Q: What does TASK give for a sheet of NbSe2I2 (C2/m) (1 layer)?
A: The electron affinity χ is 3.70 eV.

Q: What does DFT-PBEsol give for a (101)-oriented film of Mg2Y3Sc (approximately 14 Å in thickness, {301}-oriented in the parent tetragonal frame, indium in place of the outermost magnesium)?
A: The avg. NN distance r_NN is 3.220 Å, the distance between the outermost atomic planes is 12.43 Å and the separation between a replacement atom and the closest atom in the rest of the thin film is 3.153 Å.

Q: What does DFT-PBEsol give for a neutral missing Nb atom (next to 4 Nb and 4 Ti) in TiNb3 (No. 225) (supercell size: 32 atoms, chemical potential limit: Ti-rich) (remark: doubtful)?
A: The E_f is 2.37 eV.

Task: estimate the HSEsol result for the (110) CoNi4Al5 surface (No. 12) (t_film = 7.6 Å).
Answer: DOS within ~0.2 eV of E_F 0.285 states/eV per atom

Task: estimate the HISS result for the (010) Lu2Si2O7 surface (No. 14) (t_film = 15.9 Å).
Answer: calculated band gap 6.60 eV
In the lab, bulk Lu2Si2O7 (C2/m) shows an optical gap of 7.15 eV (10 K, exciton peak in synchrotron VUV luminescence excitation).

Task: estimate the DFT (r2SCAN) result for a Ca atom occupying a La lattice site in lanthanum iron garnet (La3Fe5O12) (sublattice concentration 1/12).
Answer: total magnetization of the cell 99 μB and max. atomic spin moment m_s 4.114 μB

Q: What does DFT (r2SCAN) give for an Au atom occupying a vanadium lattice site in VIr3 (No. 221) (sublattice concentration 1/8)?
A: The lattice parameter a is 3.823 Å, the mean dopant-site bond length (CN = 12) is 2.766 Å and the change in cell volume per atom is 1.050 %.

Q: What does PBEsol+DMFT give for a neutral missing Cr atom (6-fold site) in MgCr5S8 (No. 119) (28-atom host supercell)?
A: The largest long-lived d-shell local moment in the paramagnetic state is 3.481 μB and the largest unscreened (instantaneous) d-shell local moment is 3.692 μB.

Task: estimate the DFT (r2SCAN) result for the (110) BaPdZnSb2 surface (No. 129) (t_film = 9.5 Å) (remark: doubtful: it includes the strain energy of another functional's geometry).
Answer: surface energy 0.63 J/m2

Task: estimate the DFT-PBEsol result for Sc4CSe3 (No. 65).
Answer: ΔE_f -1.48 eV per atom

Q: What does MACE-MPA-0 (machine-learned potential) give for a N atom occupying an O lattice site in cubic perovskite BaNbO3 (sublattice concentration 1/24)?
A: The substitution energy is 2.75 eV.

Task: estimate the DFT-PBEsol result for an O atom occupying a N lattice site (site 1 of 4) in ordered Zr0.375Ti0.625N (No. 166) (4.17% O-doped).
Answer: DOS within ~0.4 eV of E_F 0.384 states/eV per atom